| formula | symmetry | case | functional | remark | result | experiment |
|---|---|---|---|---|---|---|
| monoclinic BiSbTe3 | #10 | free-standing 2D crystal, layer number N = 1 | PBEsol+D3 | - | calculated direct gap Eg,dir 1.059 eV | - |
| trigonal InGaAlN3 | #156 | neutral vacant aluminum site (site 2 of 2), 36-atom supercell, referenced to the pure elements | GGA-PBE | doubtful: it includes the strain energy of another functional's geometry | formation energy E_f 8.48 eV | - |
| cubic CaF2 | - | (111) surface plane, slab thickness = 6.4 Å | GGA-PBE | - | calculated Eg 6.50 eV | bulk CaF2 (fluorite, Fm-3m): band gap = 12.0 eV |
| zinc-blende AlP | - | (110) surface plane, slab thickness = 15.6 Å | GGA-PBE | - | calculated Eg 1.26 eV | bulk AlP (F-43m): band gap = 2.5 eV |